crystal, space group, system, functional, remark, result, observed
ScGeSbTe4, #1, "neutral tellurium vacancy defect (v_Te) (next to 2 Ge and 3 Sb), 28-atom host supercell", r2SCAN, -, calculated widest band gap in the vicinity of the Fermi level 0.325 eV; calculated energy of the lowest unoccupied state relative to the highest occupied state 0.325 eV, -
Cr2TiO4, C2/c, "neutral Ti vacancy, 28-atom cell", HISS, -, calculated widest band gap in the vicinity of the Fermi level 3.385 eV; calculated energy of the lowest unoccupied state relative to the highest occupied state 3.385 eV; total spin moment per cell 0.000 μB; max. atomic spin moment m_s 3.151 μB, -
ordered Sc0.375In0.25Al0.375N, #156, "neutral indium vacancy defect (v_In) (site 2 of 2), 48-atom host supercell", HSE06, doubtful, calculated widest band gap in the vicinity of the Fermi level 1.013 eV, -
strontium pyroniobate (Sr2Nb2O7), #12, -, LDA, -, calculated widest band gap in the vicinity of the Fermi level 4.070 eV; calculated energy of the lowest unoccupied state relative to the highest occupied state 4.070 eV, "Sr2Nb2O7 (phase not stated): band gap = 3.9 eV (indirect, with tail to 3.4 eV, photoelectrolysis quantum efficiency)"
AgKF6, #166, "substitutional cadmium on the silver site (Cd_Ag), 1/4 substitution", HSE06, -, calculated widest band gap in the vicinity of the Fermi level 0.909 eV; calculated energy of the lowest unoccupied state relative to the highest occupied state 0.712 eV; total spin moment per cell 3 μB; max. atomic spin moment m_s 0.417 μB, -
ordered Ga0.125Al0.875P, #156, "neutral phosphorus vacancy defect (v_P) (site 2 of 8), 48-atom host supercell", DD-PBE0, -, calculated widest band gap in the vicinity of the Fermi level 1.335 eV; calculated energy of the lowest unoccupied state relative to the highest occupied state 0.000 eV, -
BaMg2P2, I4/mmm, -, TASK, -, calculated widest band gap in the vicinity of the Fermi level 1.648 eV; calculated energy of the lowest unoccupied state relative to the highest occupied state 1.648 eV, -
Zn3S2Se, #156, -, PBEsol+D3(BJ)+U, -, calculated widest band gap in the vicinity of the Fermi level 1.708 eV; calculated energy of the lowest unoccupied state relative to the highest occupied state 1.708 eV, -
Ga7P6As, R3, "neutral Ga vacancy (site 2 of 3), 28-atom cell", r2SCAN, -, calculated widest band gap in the vicinity of the Fermi level 1.699 eV, -
SnZnCoO4, #74, -, PBE0, -, calculated widest band gap in the vicinity of the Fermi level 2.913 eV; calculated energy of the lowest unoccupied state relative to the highest occupied state 2.913 eV; max. atomic spin moment m_s 2.686 μB, -
Zn5CdSe6, #21, "substitutional iron on the zinc site (Fe_Zn) (site 1 of 3), 1/10 substitution", HSE06, -, calculated widest band gap in the vicinity of the Fermi level 2.155 eV; calculated energy of the lowest unoccupied state relative to the highest occupied state 2.155 eV; total spin moment per cell 4 μB; max. atomic spin moment m_s 3.547 μB, "undoped Zn5CdSe6 (alloy, F-43m): band gap = 2.43 eV (295 K, free-exciton photoluminescence)"
silver tetrathioarsenate (Ag3AsS4), #31, "substitutional bromine on the sulfur site (Br_S) (site 1 of 3), 1/16 substitution", HSE06, -, calculated widest band gap in the vicinity of the Fermi level 0.729 eV; calculated energy of the lowest unoccupied state relative to the highest occupied state 0.729 eV; total spin moment per cell 1 μB; max. atomic spin moment m_s 0.178 μB, -
silicon(IV) oxide (SiO2), #72, "substitutional iron on the silicon site (Fe_Si) (site 2 of 2), 1/12 substitution", CAM-B3LYP, doubtful, calculated widest band gap in the vicinity of the Fermi level 5.100 eV, undoped SiO2 (phase not stated): band gap = 9.0 eV (300 K)
ordered GaTe0.25Se0.25S0.5, -, "neutral sulfur on the selenium site (S_Se) in a sheet, 32-atom host supercell", HSE06, -, calculated widest band gap in the vicinity of the Fermi level 2.430 eV; calculated energy of the lowest unoccupied state relative to the highest occupied state 2.430 eV, -
InAlSe2, Cc, "S substituting for Se (site 2 of 2), 1 in 16", TM, -, calculated widest band gap in the vicinity of the Fermi level 0.753 eV; calculated energy of the lowest unoccupied state relative to the highest occupied state 0.753 eV, -
delafossite CuGaO2, R-3m, "Hg substituting for Ga, 25% Hg", r2SCAN+D3(BJ), "doubtful: the moment doesn't fit the electron count, so bands are partly filled on this k-mesh", calculated widest band gap in the vicinity of the Fermi level 0.772 eV; calculated energy of the lowest unoccupied state relative to the highest occupied state 0.000 eV, "undoped CuGaO2 (R-3m): band gap = 2.55 eV (powder, optical absorption)"